Compound & Symmetry & Case & experiment & Functional & V/N [Å^3/atom] \\
\hline
diamond-cubic Si & Fd-3m & at 10 GPa & Si (Fd-3m) at ambient pressure: volume = 20.02 Å³/atom (298 K, diffraction) & SCC-DFTB (tight binding) & 18.6 \\